crystal  space group  experiment  method  remark  result
monoclinic Zn(NO3)2·2H2O  P21/c  -  HSE  -  calculated minimum direct band gap 5.47 eV
cubic Mg3ZnS4  P-43m  -  r2SCANh  -  calculated minimum direct band gap 4.21 eV; mass per unit volume 2.53 g/cm3; energy relative to the most stable decomposition products 35 meV atom⁻¹
liberite (Li2BeSiO4)  -  -  r2SCAN+rVV10  -  calculated minimum direct band gap 7.18 eV
rhombohedral Ag2Zn(CO3)2  R-3  -  HSE  -  calculated minimum direct band gap 3.55 eV; calculated E_g^SOC 3.12 eV
monoclinic Bi2Te2O5(TeO3)2  -  Bi2Te2O5(TeO3)2 (chekhovichite, P21): density = 7.005 g/cm³ (from X-ray cell)  HSE  -  calculated minimum direct band gap 4.20 eV; mass per unit volume 6.76 g/cm3; energy relative to the most stable decomposition products -4 meV atom⁻¹
monoclinic C2H6O2Se  C2/c  -  HSE  -  calculated minimum direct band gap 4.65 eV; calculated E_g^SOC 4.58 eV
monoclinic BaPd2S4  P21/m  -  HSE  -  calculated minimum direct band gap 1.17 eV; calculated E_g^SOC 1.07 eV
rhombohedral HgGaSbTe  R3m  -  HSE  -  calculated minimum direct band gap 0.22 eV; calculated E_g^SOC 0.00 eV
orthorhombic BaCu2SnSe4  Ama2  band gap = 1.8 eV, band gap = 1.72 eV (powder)  HSE  -  calculated minimum direct band gap 1.54 eV; calculated E_g^SOC 1.47 eV
Sm3OSF5  Pm  -  HSE  4f levels left out  calculated minimum direct band gap 4.70 eV
orthorhombic Tl2Cu2SnS4  Ibam  band gap = 1.4 eV (powder)  HSE  -  calculated minimum direct band gap 1.54 eV; calculated E_g^SOC 0.87 eV
KBaPO4  Pnma  -  HSE  -  calculated minimum direct band gap 6.91 eV; calculated E_g^SOC 6.91 eV